Within GFN1-xTB (tight binding), B1 gallium nitride is found to have a θ_D^el of 485.2 K. As measured, GaN (wurtzite, P63mc) has a Debye temperature of 600 K.
Within DFT-PBE, trigonal SnGeSi₄ in P3m1 is found to have a θ_D^el of 424.9 K.
Within GFN1-xTB (tight binding), Cu3Cl2Br in Immm is found to have a θ_D^el of 271.6 K.
Within DFT-PBE, NiAs-type platinum monobismuthide in P6₃/mmc is found to have a θ_D^el of 169.2 K. As measured, it has a Debye temperature of 158 K (from the low-temperature heat capacity, on a single crystal).
Within SevenNet-l3i5 (machine-learned potential), monoclinic SnSi₅C₆ in Cm is found to have a θ_D^el of 808.0 K.
Within DFT-PBEsol, rhombohedral Zn₂ScAl₃O₈ in R3̄m is found to have a θ_D^el of 699.9 K.
VN in P63mc was studied in DFT (r2SCAN), where its θ_D^el equals 554.9 K. Measurements on VN (NaCl type, Fm-3m) find a Debye temperature of 527 K (298 K, diffraction, X-ray Debye-Waller factors).
tetragonal MnFe₂Sn in P4/mmm was studied in SevenNet-l3i5 (machine-learned potential) (remark: doubtful: it relaxed to a cell whose proportions differ from the given one's by over 8%), where its θ_D^el equals 296.7 K.
monoclinic In₄Ga₃P₆As in Cm was studied in PET-OMat-S (machine-learned potential), where its θ_D^el equals 322.2 K.
Within GFN1-xTB (tight binding), orthorhombic Al₄P₃As in Amm2 is found to have a θ_D^el of 436.3 K.
orthorhombic In₃P₂As in Imm2 was studied in MACE-MPA-0 (machine-learned potential), where its θ_D^el equals 256.7 K.
cubic MoCo₃ in Pm3̄m (lattice fixed to that of NbCo₃) was studied in DFT-PBEsol, where its θ_D^el equals 554.2 K.
Within DFT-PBEsol, orthorhombic Ta₃Al₅ in Pmmm is found to have a θ_D^el of 390.8 K.
fcc titanium was studied in PET-OMat-S (machine-learned potential), where its θ_D^el equals 356.8 K. When Ti (α, A3, P63/mmc) is measured, the Debye temperature is 415 K.
Within PET-MAD-S 1.6 (machine-learned potential), Si3Ge3N8 in C2 is found to have a θ_D^el of 804.6 K.
rhombohedral SnGeSeTe in R3m was studied in DFT-PBE, where its θ_D^el equals 205.1 K.